Calculated properties

Bi1 Cu1 Sn1 (P63mc) (at 1 GPa) was studied in DFT-PBEsol (remark: without LO-TO splitting), where its highest-frequency Γ mode without LO–TO splitting equals 177 cm-1.

Within PET-OMAD-S (machine-learned potential), Ir1 Mg6 Rh2 (P-3m1) (remark: without LO-TO splitting) is found to have a highest-frequency Γ mode without LO–TO splitting of 337 cm-1.

MgAl2Se4 (I-42m) (-1.5% biaxial strain in the (001) plane) was studied in DFT (LDA) (remark: without LO-TO splitting), where its highest-frequency Γ mode without LO–TO splitting equals 427 cm-1.

SnI2 (tin(II) iodide) (P3m1) (+3.38% shear strain between [0001] and [1-100]) was studied in DFT (LDA) (remark: without LO-TO splitting), where its highest-frequency Γ mode without LO–TO splitting equals 160 cm-1.

Within PET-OMAD-S (machine-learned potential), TaVCu6Zn4 (I4/mmm) (+2.4% shear strain between [110] and [001]) (remark: without LO-TO splitting) is found to have a highest-frequency Γ mode without LO–TO splitting of 260 cm-1.

Within HSEsol, Cs2KAuF6 (Fm-3m) (remark: doubtful: the cells may be in different spin or electronic states, so their differences needn't come from the stated change; without LO-TO splitting) is found to have a highest-frequency Γ mode without LO–TO splitting of 486 cm-1.

Within DFT-PBEsol, Ag1 Bi1 Sr1 (I41md) (remark: without LO-TO splitting) is found to have a highest-frequency Γ mode without LO–TO splitting of 154 cm-1.

Within PET-OMat-S (machine-learned potential), Ca3 O4 V1 (P2/c) (remark: without LO-TO splitting) is found to have a highest-frequency Γ mode without LO–TO splitting of 480 cm-1.

hexagonal zinc metatitanate (+2.25% uniaxial strain along [0001]) was studied in DFT-PBEsol (remark: without LO-TO splitting), where its highest-frequency Γ mode without LO–TO splitting equals 685 cm-1.

Ge5 S5 Sn1 Te1 (P3m1) (-1.2% biaxial strain in the (0001) plane) was studied in r²SCAN+rVV10 (remark: doubtful: it relaxed to a cell whose proportions differ from the given one's by over 8%; without LO-TO splitting), where its highest-frequency Γ mode without LO–TO splitting equals 338 cm-1.

Within PET-OMat-S (machine-learned potential), Mg1 S2 Se1 Zn2 (P3m1) (remark: without LO-TO splitting) is found to have a highest-frequency Γ mode without LO–TO splitting of 340 cm-1.

Within DFT-PBEsol, L1₂-ordered Pt3Ag (remark: without LO-TO splitting) is found to have a highest-frequency Γ mode without LO–TO splitting of 205 cm-1.

wurtzite magnesium selenide (+2.4% biaxial strain in the (11-20) plane) was studied in DFT-r2SCAN (remark: without LO-TO splitting), where its highest-frequency Γ mode without LO–TO splitting equals 293 cm-1.

Ca1 Lu1 S2 (R-3m) was studied in PET-OMat-S (machine-learned potential) (remark: without LO-TO splitting), where its highest-frequency Γ mode without LO–TO splitting equals 287 cm-1.

Within DFT-r2SCAN, Cd2Be2S3Se (Pmm2) (remark: without LO-TO splitting) is found to have a highest-frequency Γ mode without LO–TO splitting of 561 cm-1.

Al1 B1 Ga2 Sb4 (P3m1) was studied in PET-OMat-S (machine-learned potential) (remark: without LO-TO splitting), where its highest-frequency Γ mode without LO–TO splitting equals 501 cm-1.

D022-Mn3Ga (I4/mmm) (-1% uniaxial strain along [001]) was studied in DFT-PBEsol (remark: without LO-TO splitting), where its highest-frequency Γ mode without LO–TO splitting equals 279 cm-1.

Within EAM (force field), Ti4Fe (I4/m) (at 6 GPa) (remark: without LO-TO splitting) is found to have a highest-frequency Γ mode without LO–TO splitting of 331 cm-1.

MgYScPd2 (I-4m2) was studied in SevenNet-0 (machine-learned potential) (remark: without LO-TO splitting), where its highest-frequency Γ mode without LO–TO splitting equals 271 cm-1.

TiS (P-6m2) (+2.25% shear strain between [1-100] and [0001]) was studied in DFT-r2SCAN (remark: without LO-TO splitting), where its highest-frequency Γ mode without LO–TO splitting equals 384 cm-1.

LaCr2Si2C (P4/mmm) (-1% uniaxial strain along [001]) was studied in DFT-r2SCAN (remark: without LO-TO splitting), where its highest-frequency Γ mode without LO–TO splitting equals 494 cm-1.

Within rVV10, ordered ZrS1.5Te0.5 (P3m1) (remark: without LO-TO splitting) is found to have a highest-frequency Γ mode without LO–TO splitting of 314 cm-1.

powellite (calcium molybdate) (+3% uniaxial strain along [110], other dimensions held) was studied in DFT-r2SCAN (remark: without LO-TO splitting), where its highest-frequency Γ mode without LO–TO splitting equals 887 cm-1. In experiments on unstrained CaMoO4 (I41/a), the highest zone-centre phonon is 877 cm⁻¹ (Raman spectroscopy).

Within HSE12s, CuIn3Sb2S2 (P-4m2) (remark: without LO-TO splitting) is found to have a highest-frequency Γ mode without LO–TO splitting of 274 cm-1.

Within LC-ωPBE, Sr2ScNbO6 (R-3) (remark: without LO-TO splitting) is found to have a highest-frequency Γ mode without LO–TO splitting of 862 cm-1.

Ag1 Cu1 La2 (Amm2) was studied in DFT-PBEsol (remark: without LO-TO splitting), where its highest-frequency Γ mode without LO–TO splitting equals 143 cm-1.

Bi1 Cu2 Hg1 (Pmmn) was studied in DFT-PBEsol (remark: without LO-TO splitting), where its highest-frequency Γ mode without LO–TO splitting equals 215 cm-1.

Within DFT-r2SCAN, TiPd2In (Fm-3m) (remark: without LO-TO splitting) is found to have a highest-frequency Γ mode without LO–TO splitting of 186 cm-1.

Ir2 Ru1 (Immm) was studied in DFT-r2SCAN (remark: without LO-TO splitting), where its highest-frequency Γ mode without LO–TO splitting equals 165 cm-1.

ordered BaS0.8Se0.2 (C2/m) was studied in DFT-r2SCAN (remark: without LO-TO splitting), where its highest-frequency Γ mode without LO–TO splitting equals 214 cm-1.

Ba2 Ga1 Zn1 (P4/mmm) was studied in DFT-PBEsol (remark: without LO-TO splitting), where its highest-frequency Γ mode without LO–TO splitting equals 110 cm-1.

MgS (magnesium sulfide) (P42/mnm) was studied in DFT-r2SCAN (remark: without LO-TO splitting), where its highest-frequency Γ mode without LO–TO splitting equals 368 cm-1. Experiment gives MgS (Fm-3m) a highest zone-centre phonon of 240 cm⁻¹ (infrared spectroscopy).